Computed values

| Crystal | Space group | System | measured | Method | Remark | Result |
|---|---|---|---|---|---|---|
| LiZrRuP | F-43m | - | - | r²SCAN | - | calculated density 6.779 g/cc; ⟨dNN⟩ 2.636 Å; a 6.087 Å; average P-site bond length (8 nearest neighbors) 2.636 Å |
| antiperovskite AlCY3 | - | - | - | r²SCAN-L | - | atomic volume 23.0 Å^3/atom |
| Ca2MgB2O6 | C2/m | - | - | r²SCAN+D3(BJ)-ATM | doubtful | harmonic mean of the directional hole effective masses 1.544 m₀ |
| Ga5IrZr3 | P-62m | - | - | PET-OMat-S (machine-learned potential) | - | atomic volume 17.7 Å^3/atom |
| CuNiSb | P4/nmm | - | - | AM05 | - | E_f -0.15 eV per atom |
| AlCd2 | P-62m | in the Ag2Al lattice | - | HISS | doubtful: differences from other cells or methods may come from unequal k-meshes, smearings or other settings | DOS near EF (about ±0.2 eV) 0.295 states/eV per atom |
| NScTi | P3m1 | - | - | PET-OMAD-S (machine-learned potential) | - | atomic volume 13.7 Å^3/atom |
| FeNi2Te4 | C2/m | +2% isotropic strain within the (001) plane | - | CHGNet 0.3.0 (machine-learned potential) | - | E(ε) − E(0) 3.328 meV per atom; average in-plane stress (tensile positive) 1.230 GPa |
| Au5Nb | Cmmm | under uniaxial strain of -0.8% in the [001] direction | - | MACE-MPA-0 (machine-learned potential) | doubtful: it relaxed to a cell whose proportions differ from the given one's by over 8% | atomic volume 18.1 Å^3/atom |
| InPt2Ti | Fm-3m | in the TiNi2In lattice | - | r²SCAN | without LO-TO splitting | highest optical phonon frequency at Γ 268 cm^-1 |
| O2Si | P6322 | under uniaxial strain of +0.8% in the [0001] direction | - | HSE | - | minimum optical phonon frequency ω_min at the Γ point (imaginary modes negative) 19.66 cm^-1 |
| hexagonal GeMn3 | - | under uniaxial strain of -1.5% in the [0001] direction | - | MACE-MPA-0 (machine-learned potential) | - | minimum optical phonon frequency ω_min at the Γ point (imaginary modes negative) 83.28 cm^-1 |
| Ag3O4V | Imm2 | - | Ag3O4V (C2/c): volume 14.55 Å³/atom (153 K, diffraction) | r²SCAN | - | atomic volume 14.4 Å^3/atom |
| BaAgSb | I41md | - | - | r²SCAN+SOC | - | calculated band gap Eg 0.37 eV |
| AlLaSSe | Pm | - | - | GGA-PBEsol | doubtful: the cell and its end members may not have kept one structure | E_mix (ref. LaAlSe2 and LaAlS2, both P21/m) 16.73 meV per atom |
| Na2NiSnTe4 | I-4 | - | - | r²SCAN | - | atomic volume 31.1 Å^3/atom |